When orthorhombic aluminum tantalum niobium oxide Al₄Ta₃NbO₁₆ [Immm, orthorhombic] is calculated with r²SCAN, the mass density is 6.699 g/cm3, the average nearest-neighbor distance ⟨d_NN⟩ is 1.938 Å, the unit-cell parameter a is 6.382 Å, the unit-cell edge length b is 6.492 Å, the unit-cell parameter c is 11.96 Å and the average distance from Nb to its 6 nearest neighbors is 1.982 Å.
When orthorhombic zinc sulfide ZnS [Cmc2₁, orthorhombic] is calculated with PBEsol, the mass density is 4.202 g/cm3, the average nearest-neighbor distance ⟨d_NN⟩ is 2.320 Å and the average distance from S to its 4 nearest neighbors is 2.321 Å. Experiment gives ZnS (wurtzite, P63mc) a density of 4.1 g/cm³ (synthetic).
When orthorhombic Na₂GeO₃ [Cmc2₁, orthorhombic] is calculated with PBEsol, the mass density is 3.314 g/cm3, the average nearest-neighbor distance ⟨d_NN⟩ is 1.931 Å, the unit-cell parameter a is 10.88 Å, the unit-cell edge length b is 6.251 Å, the unit-cell parameter c is 4.911 Å and the average distance from Ge to its 4 nearest neighbors is 1.776 Å. When Na2GeO3 (Cmc21) is measured, the density is 3.31 g/cm³ (295 K) and a = 10.85, b = 6.21, c = 4.91 Å (diffraction, on the paper's own axes).
When orthorhombic In₅GaAl₂P₆Sb₂ [Fmm2, orthorhombic] is calculated with r²SCAN, the mass density is 4.567 g/cm3, the average nearest-neighbor distance ⟨d_NN⟩ is 2.485 Å, the unit-cell parameter a is 8.319 Å, the unit-cell edge length b is 8.359 Å, the unit-cell parameter c is 23.57 Å and the average distance from Ga to its 4 nearest neighbors is 2.505 Å.
When GaAl3PSbAs2 [Pm] is calculated with r²SCAN, the mass density is 3.963 g/cm3, the average nearest-neighbor distance ⟨d_NN⟩ is 2.443 Å, the unit-cell parameter a is 6.668 Å, the unit-cell edge length b is 4.052 Å, the unit-cell parameter c is 7.028 Å and the β (conventional cell) is 90.01 deg.
We ran r²SCAN on TiRuO3 [R3c] and found that its mass density is 6.367 g/cm3, its average nearest-neighbor distance ⟨d_NN⟩ is 1.962 Å, its unit-cell parameter a is 4.880 Å, its unit-cell parameter c is 14.94 Å and its average distance from Ti to its 6 nearest neighbors is 2.024 Å.
We ran PBEsol on K2MgZnF6 [Fm-3m] and found that its mass density is 3.598 g/cm3, its average nearest-neighbor distance ⟨d_NN⟩ is 2.165 Å, its unit-cell parameter a is 8.043 Å, its average distance from Mg to its 6 nearest neighbors is 1.990 Å and its average distance from Zn to its 6 nearest neighbors is 2.032 Å.
When orthorhombic hafnium zirconium titanium oxide HfZrTi₂O₈ [C222, orthorhombic] is calculated with PBE, the mass density is 5.238 g/cm3, the average nearest-neighbor distance ⟨d_NN⟩ is 1.998 Å, the unit-cell parameter a is 5.537 Å, the unit-cell edge length b is 10.20 Å, the unit-cell parameter c is 5.537 Å and the average distance from Hf to its 6 nearest neighbors is 2.073 Å.
We ran PBEsol on orthorhombic Nb₄Zn₂AgAl₆Si₃ [Pmm2, orthorhombic] and found that its mass density is 5.801 g/cm3, its average nearest-neighbor distance ⟨d_NN⟩ is 2.624 Å, its unit-cell parameter a is 3.705 Å, its unit-cell edge length b is 7.572 Å, its unit-cell parameter c is 8.739 Å and its average distance from Zn to its 12 nearest neighbors is 2.775 Å.
We ran r²SCAN on monoclinic Al₄BP₅ [Cm, monoclinic] and found that its mass density is 2.449 g/cm3, its average nearest-neighbor distance ⟨d_NN⟩ is 2.219 Å, its unit-cell parameter a is 12.39 Å, its unit-cell edge length b is 3.718 Å, its unit-cell parameter c is 9.197 Å and its β (conventional cell) is 118.8 deg.
We ran PBEsol on CsRbPb2Cl3IBr2 [Pmm2] and found that its mass density is 4.343 g/cm3, its average nearest-neighbor distance ⟨d_NN⟩ is 3.038 Å, its unit-cell parameter a is 5.563 Å, its unit-cell edge length b is 6.091 Å, its unit-cell parameter c is 11.58 Å and its average distance from Cs to its 10 nearest neighbors is 4.011 Å.
We ran PBEsol on orthorhombic Ti₃C₂N [Immm, orthorhombic] and found that its mass density is 5.187 g/cm3, its average nearest-neighbor distance ⟨d_NN⟩ is 2.129 Å, its unit-cell parameter a is 3.016 Å, its unit-cell edge length b is 4.257 Å, its unit-cell parameter c is 9.057 Å and its average distance from N to its 6 nearest neighbors is 2.132 Å.
When monoclinic barium iron nickel fluoride Ba₂FeNiF₈ [Cm, monoclinic] is calculated with PBEsol, the mass density is 5.135 g/cm3, the average nearest-neighbor distance ⟨d_NN⟩ is 2.104 Å, the unit-cell parameter a is 14.57 Å, the unit-cell edge length b is 4.197 Å, the unit-cell parameter c is 5.725 Å and the β (conventional cell) is 90.55 deg.
We ran r²SCAN on cubic Th₄As₃P [Im3̄m, cubic] and found that its mass density is 10.28 g/cm3, its average nearest-neighbor distance ⟨d_NN⟩ is 3.143 Å, its unit-cell parameter a is 7.258 Å, its average distance from P to its 8 nearest neighbors is 3.143 Å and its average distance from As to its 8 nearest neighbors is 3.143 Å.
When cubic PtAlGa intermetallic [F4̄3m, cubic] is calculated with PBEsol, the mass density is 9.434 g/cm3, the average nearest-neighbor distance ⟨d_NN⟩ is 2.555 Å, the average distance from Ga to its 4 nearest neighbors is 2.555 Å and the average distance from Al to its 4 nearest neighbors is 2.555 Å.
When tetragonal lithium aluminum gallium carbide Li₂AlGaC₂ [P4̄m2, tetragonal] is calculated with PBEsol, the mass density is 3.769 g/cm3, the average nearest-neighbor distance ⟨d_NN⟩ is 2.121 Å and the average distance from Al to its 4 nearest neighbors is 2.108 Å.
When B6N3As2P [P31m] is calculated with LDA, the mass density is 4.351 g/cm3, the average nearest-neighbor distance ⟨d_NN⟩ is 1.699 Å, the unit-cell parameter a is 5.070 Å, the unit-cell parameter c is 4.932 Å, the average distance from P to its 4 nearest neighbors is 1.873 Å and the average distance from As to its 4 nearest neighbors is 1.954 Å.
When monoclinic yttrium tantalum bromide YTaBr₈ [P2, monoclinic] is calculated with PBE+D3(BJ), the mass density is 4.641 g/cm3, the average nearest-neighbor distance ⟨d_NN⟩ is 2.552 Å, the unit-cell parameter a is 6.562 Å, the unit-cell edge length b is 7.788 Å, the unit-cell parameter c is 6.611 Å and the β (conventional cell) is 105.7 deg.
When orthorhombic nickel hafnium zirconium silicide Ni₄HfZrSi₄ [Cmmm, orthorhombic] is calculated with PBEsol, the mass density is 7.688 g/cm3, the average nearest-neighbor distance ⟨d_NN⟩ is 2.369 Å, the unit-cell parameter a is 5.266 Å, the unit-cell edge length b is 9.613 Å, the unit-cell parameter c is 5.263 Å and the average distance from Ni to its 4 nearest neighbors is 2.243 Å.
When SiGe5N8 [R-3m] is calculated with PBEsol, the mass density is 6.180 g/cm3, the average nearest-neighbor distance ⟨d_NN⟩ is 1.907 Å, the unit-cell parameter a is 5.764 Å, the unit-cell parameter c is 14.10 Å, the average distance from Si to its 4 nearest neighbors is 1.919 Å and the average distance from Ge to its 4 nearest neighbors is 1.944 Å.
We ran LDA on monoclinic tantalum zirconium silicide TaZr₃Si₄ [Pm, monoclinic] and found that its mass density is 7.169 g/cm3, its average nearest-neighbor distance ⟨d_NN⟩ is 2.544 Å, its unit-cell parameter a is 6.783 Å, its unit-cell edge length b is 3.738 Å, its unit-cell parameter c is 10.36 Å and its β (conventional cell) is 90.01 deg.
When Ga4AsP3 [P-43m] is calculated with PBE, the mass density is 4.309 g/cm3, the average nearest-neighbor distance ⟨d_NN⟩ is 2.402 Å, the unit-cell parameter a is 5.563 Å, the average distance from As to its 4 nearest neighbors is 2.452 Å and the average distance from P to its 4 nearest neighbors is 2.395 Å.
When Al8Te2Se3S3 [P3m1] is calculated with PBE+D3(BJ), the mass density is 3.389 g/cm3, the average nearest-neighbor distance ⟨d_NN⟩ is 2.455 Å, the unit-cell parameter a is 3.748 Å, the unit-cell parameter c is 32.39 Å and the average distance from Al to its 4 nearest neighbors is 2.485 Å.
When tetragonal In₄SbAs₂P [P4̄2m, tetragonal] is calculated with PBE, the mass density is 5.238 g/cm3, the average nearest-neighbor distance ⟨d_NN⟩ is 2.659 Å, the unit-cell parameter a is 6.236 Å, the unit-cell parameter c is 6.211 Å, the average distance from As to its 4 nearest neighbors is 2.687 Å and the average distance from Sb to its 4 nearest neighbors is 2.797 Å.
We ran PBEsol on cubic Mg₃ZnSeS₃ [Pm3̄m, cubic] and found that its mass density is 3.676 g/cm3, its average nearest-neighbor distance ⟨d_NN⟩ is 2.606 Å, its unit-cell parameter a is 5.212 Å, its average distance from S to its 6 nearest neighbors is 2.606 Å and its average distance from Se to its 6 nearest neighbors is 2.606 Å.
When tetragonal K₂LaScNb₄O₁₂ [I4/mmm, tetragonal] is calculated with r²SCAN, the mass density is 5.333 g/cm3, the average nearest-neighbor distance ⟨d_NN⟩ is 2.156 Å, the unit-cell parameter a is 5.686 Å, the unit-cell parameter c is 15.90 Å, the average distance from La to its 12 nearest neighbors is 2.761 Å and the average distance from Sc to its 12 nearest neighbors is 2.745 Å.
We ran PBEsol on hexagonal Mg₅Cd intermetallic [P6̄2m, hexagonal] and found that its mass density is 2.997 g/cm3, its average nearest-neighbor distance ⟨d_NN⟩ is 3.098 Å, its unit-cell parameter a is 5.426 Å, its unit-cell parameter c is 5.084 Å, its average distance from Cd to its 12 nearest neighbors is 3.117 Å and its average distance from Mg to its 12 nearest neighbors is 3.128 Å.
When orthorhombic CSi₅ [Amm2, orthorhombic] is calculated with PBE, the mass density is 2.499 g/cm3, the average nearest-neighbor distance ⟨d_NN⟩ is 2.097 Å, the unit-cell parameter a is 5.925 Å, the unit-cell edge length b is 3.584 Å, the unit-cell parameter c is 19.08 Å and the average distance from C to its 4 nearest neighbors is 1.954 Å.
We ran r²SCAN on trigonal Sr₄Al₃InSn₄ intermetallic [P3m1, trigonal] and found that its mass density is 4.788 g/cm3, its average nearest-neighbor distance ⟨d_NN⟩ is 2.980 Å, its unit-cell parameter a is 4.664 Å, its unit-cell parameter c is 18.80 Å, its average distance from In to its 7 nearest neighbors is 3.109 Å and its average distance from Al to its 7 nearest neighbors is 3.064 Å.
We ran PBE on Hf4Si3GeO16 [P-43m] and found that its mass density is 3.261 g/cm3, its average nearest-neighbor distance ⟨d_NN⟩ is 1.706 Å, its unit-cell parameter a is 8.310 Å, its average distance from Si to its 4 nearest neighbors is 1.635 Å and its average distance from Ge to its 4 nearest neighbors is 1.745 Å.
When orthorhombic indium gallium telluride InGaTe₂ [I222, orthorhombic] is calculated with PBE, the mass density is 5.905 g/cm3, the average nearest-neighbor distance ⟨d_NN⟩ is 2.906 Å, the unit-cell parameter a is 6.986 Å, the unit-cell edge length b is 8.371 Å, the unit-cell parameter c is 8.459 Å and the average distance from In to its 4 nearest neighbors is 3.174 Å.
When trigonal PbSbAsO₆ [P312, trigonal] is calculated with PBEsol, the mass density is 6.713 g/cm3, the average nearest-neighbor distance ⟨d_NN⟩ is 1.957 Å, the unit-cell parameter a is 5.137 Å, the unit-cell parameter c is 5.410 Å, the average distance from Sb to its 6 nearest neighbors is 2.002 Å and the average distance from As to its 6 nearest neighbors is 1.866 Å.